Simulation summary

Q: What does SevenNet-l3i5 (machine-learned potential) give for Pt1 Sr1 Ta1 (space group P4/nmm, tetragonal) (remark: doubtful: it relaxed to a cell whose proportions differ from the given one's by over 8%)?
A: The volume is 24.1 Å³ per atom.

Q: What does r2SCAN+rVV10 give for PbZrO3 (space group P21/m) (at 8 GPa)?
A: The volume is 12.9 Å³ per atom.
When PbZrO3 (Pbam) at ambient pressure is measured, the volume is 14.27 Å³/atom (100 K, diffraction).

Task: estimate the DFT-HSE06 result for CaMgRh2N2 (space group P4/mmm).
Answer: volume 14.5 Å³ per atom

Q: What does rVV10 give for PdGeSe4 (space group P2/m)?
A: The volume is 23.0 Å³ per atom.

Q: What does DFT (LDA) give for Al1 O4 Sc1 Zn1 (space group R3m, rhombohedral)?
A: The volume is 10.5 Å³ per atom.

Task: estimate the DFT-r2SCAN result for ordered Sn<sub>0.5</sub>Ge<sub>0.4</sub>Si<sub>0.1</sub> (space group Imm2, orthorhombic) (P = 6 GPa).
Answer: volume 26.0 Å³ per atom

Task: estimate the HISS result for Al2 Co2 Si1 (space group P-3m1, trigonal) (+1% [0001] uniaxial strain).
Answer: volume 12.3 Å³ per atom

Q: What does DFT-PBEsol give for Au1 Lu1 S1 Se1 (space group R-3m, rhombohedral)?
A: The volume is 21.6 Å³ per atom.

Q: What does DFT-r2SCAN give for L12 MnPt<sub>3</sub> (under biaxial strain of -0.8% in the (110) plane)?
A: The volume is 14.8 Å³ per atom.
In the lab, unstrained MnPt3 (Pm-3m) shows a volume of 14.83 Å³/atom (diffraction).

Q: What does DFT-PBEsol give for NaRa2O6I (space group Fm-3m)?
A: The volume is 15.1 Å³ per atom.

Task: estimate the DFT-PBEsol result for plutonium trichloride (space group P6<sub>3</sub>/m, hexagonal).
Answer: volume 23.9 Å³ per atom
Measurements on it find a volume of 24.99 Å³/atom (diffraction).

Q: What does r2SCAN-L give for BiGaO3 (space group Cm)?
A: The volume is 13.2 Å³ per atom.